Calculated properties

With PBEsol, we obtain for monoclinic KRbTl2O2 [Cm] (-2.4% biaxial strain in the (010) plane, other dimensions held) a calculated minimum direct band gap of 1.717 eV.
Calculations on orthorhombic ScTiNO2 [I212121] with HSE06 yield a calculated minimum direct band gap of 2.947 eV.
With HSE06, we obtain for CsCl-type barium telluride (-1.5% biaxial strain in the (001) plane, other dimensions held) a calculated minimum direct band gap of 1.647 eV.
With GW (G0W0@r2SCAN), we obtain for trigonal GaAl5PAs5 [P3m1] (+2.4% biaxial strain in the (0001) plane) a calculated minimum direct band gap of 1.994 eV.
With EV93, we obtain for rhombohedral Sc2In2AlN5 [R3m] a calculated minimum direct band gap of 2.338 eV.
Calculations on trigonal TeSbBr [P3m1] (on the lattice of TeAsBr) with HSE06+D3(BJ) yield a calculated minimum direct band gap of 1.079 eV.
With HSE06, we obtain for cubic Sc5AgS8 [F-43m] a calculated minimum direct band gap of 2.407 eV.
Calculations on LiLuC [F-43m] with r²SCAN yield a calculated minimum direct band gap of 1.073 eV.
With WC, we obtain for monoclinic AlGaV2O8 [C2/m] a calculated minimum direct band gap of 3.195 eV.
With HSE06, we obtain for BeS [P42/mnm] a calculated minimum direct band gap of 4.972 eV.
Calculations on monoclinic SnPt2Se6 [C2/m] with LMBJ yield a calculated minimum direct band gap of 1.103 eV.
With DD-r2SCANH, we obtain for Li2Sr2PSb [P-6m2] a calculated minimum direct band gap of 2.047 eV.
Calculations on trigonal Cd3HgSTe3 [P3m1] (-0.5% uniaxial strain along [11-20]) with HSE06 yield a calculated minimum direct band gap of 0.352 eV.
Calculations on rhombohedral Ba2BiNbO6 [R-3] (-1% biaxial strain in the (0001) plane) with LDA yield a calculated minimum direct band gap of 2.063 eV. Experiment gives Ba2BiNbO6 (double perovskite, R-3) a smallest direct gap of 3.24 eV (film, UV-vis transmission and reflection).
With HSE06, we obtain for orthorhombic In2H2I3Br [Fmm2] a calculated minimum direct band gap of 1.671 eV.
With vdW-DF3-opt2, we obtain for monoclinic Cu2Ga2Se3Te [C2] (+1.2% shear strain between [100] and [010]) (remark: doubtful: the gap is so narrow that the bands may be crossed or inverted) a calculated minimum direct band gap of 0.062 eV.